Simulation summary

Zr2HfN3 (space group P-3m1, trigonal) by PBEsol → N(E) within ~0.2 eV of E_F 0.301 states/eV per atom, ħω_p (directional average) 8.244 eV, ω_p (basal plane) 8.352 eV, bare c-axis plasma frequency ω_p,c 8.023 eV, ρ × λ (directional average) 7.275 10⁻¹⁶ Ω m², ab-plane ρ × λ 6.976 10⁻¹⁶ Ω m²
η2-CuAl by LDA → N(E) within ~0.2 eV of E_F 0.203 states/eV per atom
fcc Ni by r2SCAN → N(E) within ~0.2 eV of E_F 1.452 states/eV per atom, ⟨v_F⟩ 3.181 10⁵ m/s, spin polarization near the Fermi level -80.37 %, largest on-site spin moment 0.762 Bohr magnetons [observed: ordered moment 0.6 μB (for Ni, reduced to saturation at 0 K)]
Bi4Pd4CaBa (space group I4/mmm, tetragonal) by vdW-DF-C09 → N(E) within ~0.2 eV of E_F 0.519 states/eV per atom
VTiO4 (space group Imm2, orthorhombic) by PBE → N(E) within ~0.2 eV of E_F 0.465 states/eV per atom, spin polarization near the Fermi level 94.67 %, largest on-site spin moment 0.977 Bohr magnetons, energy per atom referenced to the I-4m2 structure -0.82 meV atom⁻¹
Ni4PtPd2Fe (space group P4mm, tetragonal), +0.75% [001] uniaxial strain by r2SCAN → N(E) within ~0.2 eV of E_F 0.964 states/eV per atom, spin polarization near the Fermi level -68.00 %, largest on-site spin moment 3.255 Bohr magnetons, strain energy 0.333 meV atom⁻¹, uniaxial normal stress (compression negative) 1.075 GPa
Al2CuNi3 (space group P-6m2, hexagonal) by LDA → N(E) within ~0.2 eV of E_F 0.448 states/eV per atom
RuMnO3 (space group R3c, rhombohedral), +1% (0001) biaxial strain by RPBE (remark: doubtful) → N(E) within ~0.2 eV of E_F 0.406 states/eV per atom, spin polarization near the Fermi level 98.34 %, largest on-site spin moment 3.573 Bohr magnetons